Calculated properties

Al2GaP3 in Imm2 / GGA-PBEsol / calculated Eg^dir 1.779 eV
BaPbHf2O6 in P4/mmm, (001) biaxial strain, ε = +1.6% / HSE06@PBE (remark: doubtful: the step to a band edge, which was taken from another method's bands, may not hold here) / calculated Eg^dir 4.967 eV
Al4P2AsSb in P-42m, -2.4% [110] uniaxial strain / GW (G0W0 from PBE) / calculated Eg^dir 0.926 eV
silicon(IV) oxide in P6522, +0.75% [0001] uniaxial strain / HSE06 hybrid DFT / calculated Eg^dir 7.509 eV; vs experimental value: unstrained SiO2 (P42/mnm): optical gap = 8.75 eV (single crystal, 290 K, optical absorption threshold)
kieserite-type MgH2SeO5 in C2/c, +3% uniaxial strain along [010], other dimensions held / HSE06@PBE / calculated Eg^dir 5.342 eV
gallium(III) phosphate in I-4 / HSE06@PBE / calculated Eg^dir 6.748 eV; vs experimental value: GaPO4 (P3121): band gap = 7.1 eV
ordered Ga0.5Al0.5N in P3m1, (0001) biaxial strain, ε = -1% / HSE06@PBE / calculated Eg^dir 4.129 eV
strontium hafnium sulfide in Pm-3m / LAK / calculated Eg^dir 1.874 eV